PET-OMat-S (machine-learned potential) gives AlAg₂ZnBa₄ [Pmm2] a bulk modulus B of 20 GPa. MACE-MPA-0 (machine-learned potential) gives Fe₄VS₄ [I4/m] a bulk modulus B of 49 GPa. rVV10 gives Ge₂BiGaTe₅ [R3m] a bulk modulus B of 31 GPa. PET-MAD-S 1.6 (machine-learned potential) predicts that NbTa₅Hf₂C₈ [R3m] has a bulk modulus B of 250 GPa. PET-OMat-S (machine-learned potential) predicts that In₂AgYb [Cmcm] has a bulk modulus B of 65 GPa. SevenNet-l3i5 (machine-learned potential) gives Ni₃Cu₂Ti [Imm2] a bulk modulus B of 205 GPa. DFT (PBEsol) predicts that GaAlCu₃Y₂ [Cm] has a bulk modulus B of 92 GPa. DFT (PBEsol) predicts that Al₄Mo₂Sc [I4/mmm] has a bulk modulus B of 144 GPa. DFT (PBEsol) gives Hg₈Cd₂S₅Se₅ [Cm] a bulk modulus B of 56 GPa. PET-MAD-S 1.6 (machine-learned potential) gives HgTl₂Br₄ [C2/m] a bulk modulus B of 11 GPa. DFT (PBEsol) predicts that SrAg2GaSi [I4mm] has a bulk modulus B of 74 GPa. Measurements on V3Si (Pm-3n) find a bulk modulus of 171 GPa (300 K). DFT (PBEsol) predicts that A15 V₃Si (remark: doubtful: the cell is unstable against strain in DFT) has a bulk modulus B of 208 GPa. DFT (PBEsol) predicts that Sn₂IrLa₆ [P6̄2m] has a bulk modulus B of 54 GPa. DFT (PBEsol) gives Nb₄Ta₃N₇ [P3m1] a bulk modulus B of 348 GPa. r2SCAN meta-GGA predicts that MnBeTe2 [Cm] (remark: not the ground state) has a bulk modulus B of 49 GPa. PET-OMat-S (machine-learned potential) gives YInGa4N6 [Cm] a bulk modulus B of 145 GPa. HSEsol predicts that InY₄Se₃ [I4/mmm] has a bulk modulus B of 76 GPa. r2SCAN meta-GGA gives W3SiGe5 [C2] a bulk modulus B of 195 GPa. MACE-MPA-0 (machine-learned potential) predicts that Ba2CrNbO6 [Fm-3m] (remark: not the ground state) has a bulk modulus B of 150 GPa. DFT (PBEsol) gives Rh₅Nb [Cmmm] a bulk modulus B of 281 GPa. r2SCAN meta-GGA predicts that ZrTi3V6Ir2 [R3m] has a bulk modulus B of 195 GPa. PET-MAD-S 1.6 (machine-learned potential) gives Mo₂ZrHf₃Si₄ [Amm2] a bulk modulus B of 159 GPa. PET-OMat-S (machine-learned potential) gives Ga₃PtMg₃Ge₂ [P6̄2m] a bulk modulus B of 65 GPa. PET-OMat-S (machine-learned potential) predicts that CoRu2PtNi3 [Imm2] has a bulk modulus B of 218 GPa.